Computed values

According to r2SCAN, Ba4Au3Si20 (No. 223) has a calculated electronic band gap of 0.00 eV.
According to r2SCAN, Ag2ZnGa (No. 44) has a calculated electronic band gap of 0.00 eV.
Experimentally, Ba2ZnS3 (Pnma) has a band gap of 3.18 eV (powder, optical absorption spectrum). At the DD-r²SCANH with spin-orbit coupling level, Ba2ZnS3 (No. 62) shows a calculated electronic band gap of 3.52 eV.
At the HSE06 level, Sr4SnO6 (R-3c) shows a calculated electronic band gap of 4.69 eV.
According to r²SCAN+rVV10, HgCdTeS (No. 24) has a calculated electronic band gap of 0.37 eV.
At the B3LYP level, Cu2GaAlSe2S2 (No. 5) shows a calculated electronic band gap of 2.28 eV.
According to r²SCAN+rVV10, Y3ScO6 (No. 148) has a calculated electronic band gap of 5.15 eV.
According to HSE06, HgSnS3 (C2221) has a calculated electronic band gap of 2.06 eV.
According to HSE06, CdAsP (No. 24) has a calculated electronic band gap of 1.15 eV.
At the an optimally tuned hybrid with spin-orbit coupling level, YInSe2 (No. 166) shows a calculated electronic band gap of 1.38 eV.
At the HSE06+D3 level, P2Se3 (No. 14) shows a calculated electronic band gap of 2.22 eV.
At the DD-r²SCANH with spin-orbit coupling level, Hf3TiO8 (No. 2) shows a calculated electronic band gap of 5.14 eV.